Simulation summary

[DFT-LDA] Fe1 Li1 O6 Pb2, (010) thin film, thickness t ≈ 8 Å (ordered-cell indices) (remark: not the ground state): computed bandgap energy = 0.00 eV
[vdW-DF2] Sn4 Ti6 Zr1 in C2/m, Sb(Sn) (12-fold site), 1 out of 12: near-Fermi-level density of states (DOS, window half-width ≈ 0.4 eV) = 1.051 states/eV per atom
[GGA-PBEsol] NaLiZnSe2 in C2/m, (110) surface, 7.6 Å film: CBM depth below vacuum = 3.04 eV
[r2SCAN+rVV10] Cs4 Cu1 Rb1 Sb2 in R-3m: computed bandgap energy = 1.17 eV
[HISS] Bi1 F6 Rb1 in R-3, (11-20) surface plane, slab thickness = 7.8 Å: valence band maximum below the vacuum level = 12.39 eV
[HSE] Ge5 Ru3 Y2 in C2/c, In(Ge) (4-fold site), 1 out of 20: computed E_LUMO − E_HOMO = 0.000 eV
[GGA-PBEsol] Ag1 Al2 Mn1 in P4/mmm, (110) surface plane, slab thickness = 7.9 Å: near-Fermi-level density of states (DOS, window half-width ≈ 0.2 eV) = 0.598 states/eV per atom, highest spin moment of any atom = 3.016 Bohr magnetons
[GGA-PBEsol] In3 Se4 in Fd-3m: incompressibility = 52 GPa
[TM] Ca3 O6 Ru1 in R-3, neutral Cu(i), cell size N_atoms = 40: computed E_LUMO − E_HOMO = 0.000 eV
[HSE] Au5 Ga2 Zn2 in C2/m (remark: doubtful: it includes the strain energy of another functional's geometry): E_f = -0.15 eV atom⁻¹
[r²SCAN] ordered Mg0.5Hg0.5Te in I-42d, Ag(Mg), x_Ag = 10%: lattice parameter a = 6.501 Å, lattice constant c = 13.05 Å, mean distance between the dopant and its 4 nearest neighbours = 2.769 Å, relative change in volume per atom = -0.347 %
[vdW-DF-C09] NiWO4 in P2/c (remark: not the ground state): highest spin moment of any atom = 1.523 Bohr magnetons; vs experimental value: ordered moment 2.25 μB (single crystal, for Ni, single-crystal neutron diffraction)
[r²SCAN] Ag2 Ca4 Ga1 in R-3m, (10-11) surface plane, slab thickness = 8.8 Å: nearest-neighbor distance averaged over all atoms = 3.041 Å, slab thickness between the outermost nuclei = 7.674 Å, minimum interatomic distance = 3.000 Å
[GGA-PBEsol] Co3 Fe1 Ga2 in P4/mmm, Cu(Fe), 1 out of 4: near-Fermi-level density of states (DOS, window half-width ≈ 0.4 eV) = 0.611 states/eV per atom, spin polarization P close to the Fermi level = -16.54 %, net magnetic moment of the simulation cell (spin only) = 14.66 Bohr magnetons, highest spin moment of any atom = 2.798 Bohr magnetons
[PET-OMat-S (machine-learned potential)] Al1 Mo2 Nb2 W1 in Cm: incompressibility = 194 GPa
[HSE] F6 Pd1 Sb1 in Fm-3m, (001) surface plane, slab thickness = 4.2 Å (remark: doubtful: the cells may be in different spin or electronic states, so their differences needn't come from the stated change): near-Fermi-level density of states (DOS, window half-width ≈ 0.2 eV) = 0.350 states/eV per atom